First-principles data

Formula; Space group; System; Method; Remark; Result; experiment
Ba2Zn3GaSn4; P-4m2; -; r2SCAN; -; volume 26 Å³/atom; -
Cd2Hg3Se2TeS2; Pm; -; Stillinger-Weber (force field); -; "transverse speed of sound in a polycrystal 1.812 km/s; elastic Debye temperature 199.2 K"; -
KVS2O8; R-3; -; LDA; -; largest spin moment on one atom 2.033 μB; -
In8Ga4Sb5P7; C2; -; LDA; doubtful: it includes the strain energy of another functional's geometry; formation energy -0.2 eV/atom; -
Ag2GeSSe2; Cmc2_1; (100) slab, film 6.1 angstroms in thickness; HSE06; -; calculated smallest direct gap 2.223 eV; -
2H-MoTe2; P63/mmc; Se substituting for Te, 25% Se; RS-DDH; -; "calculated widest gap near the Fermi level 0.899 eV; calculated gap between filled and empty levels 0.899 eV"; undoped MoTe2 (2H, P63/mmc): band gap = 1.0 eV
PtCuZn3Sn2; P6_3/mmc; -; BEEF-vdW; -; density of states within about 0.4 eV of the Fermi level 0.270 states/eV per atom; -
Hf2VCN2; P3m1; (11-20) slab, film 9.4 angstroms in thickness; MACE-MPA-0 (machine-learned potential); -; surface energy 2.3 J/m2; -
HfRh6Ge3P; P-6m2; neutral interstitial hydrogen atom, 33-atom supercell, elemental reference states; r2SCAN; -; formation energy 0.6 eV; -
ZrTaSi; -; (001) film, around 7 Å in thickness, indices relative to the ordered structure's axes; mBEEF; -; density of states within about 0.2 eV of the Fermi level 0.623 states/eV per atom; -
Ir4Mg3Si; Fmmm; -; HSE06; -; density of states within about 0.4 eV of the Fermi level 0.229 states/eV per atom; -
Mo7CrN8; P3m1; substitutional bismuth impurity at the molybdenum site (site 3 of 3), site fraction 1/14; PBEsol; -; substitution energy 6.8 eV; -
Fe7Co; I4/mmm; neutral Fe vacancy (site 1 of 3), 32-atom cell; PBEsol; -; "density of states within about 0.4 eV of the Fermi level 0.915 states/eV per atom; spin polarisation near the Fermi level 16.64 %; net spin moment of the cell 69.03 μB; largest spin moment on one atom 2.517 μB"; -
GaAlS2Se; Cm; (010) slab, film 11.2 angstroms in thickness; WC; -; ionization energy 5.8 eV; -
Nb2Pt3S6Se4; P3m1; substitutional tantalum impurity at the niobium site (next to 6 S), site fraction 1/6; HSE06; -; density of states within about 0.4 eV of the Fermi level 0.220 states/eV per atom; -
alpha-Ta2C; P-3m1; Na substituting for Ta, 1 in 18; BEEF-vdW; -; density of states within about 0.4 eV of the Fermi level 0.387 states/eV per atom; -
CsSnF3 (cesium tin fluoride); Pnma; -; PBE0-1/3; -; "calculated widest gap near the Fermi level 6.027 eV; calculated gap between filled and empty levels 6.027 eV"; -
Sn2SiGe2; C2/m; (100) surface, 9.4 Å film; r2SCAN; doubtful; density of states within about 0.2 eV of the Fermi level 0.519 states/eV per atom; -
BeZnTe2; P3m1; (11-20) surface, 6.2 Å film; HSE06; -; surface energy 0.3 J/m2; -
MoMn2Ga; P4/mmm; (110) surface, 8.4 Å film; r2SCAN; doubtful; work function 4.5 eV; -
La3N2S; P-3m1; neutral interstitial carbon atom, 24-atom supercell; AM05; -; density of states within about 0.4 eV of the Fermi level 0.229 states/eV per atom; -
RhSbO4; I41md; (100) surface, 9.8 Å film; PBEsol; -; surface energy 1.1 J/m2; -
TeSe2; -; sheet; LDA; -; electron affinity 5.4 eV; -
Cu4InGaAl2S8; Amm2; -; HSE06; -; "density 4.025 g/cm³; mean distance to the nearest neighbour 2.294 Å; lattice constant a 7.544 Å; lattice constant b 7.538 Å; lattice constant c 10.87 Å; mean distance from In to its 4 nearest neighbours 2.459 Å"; -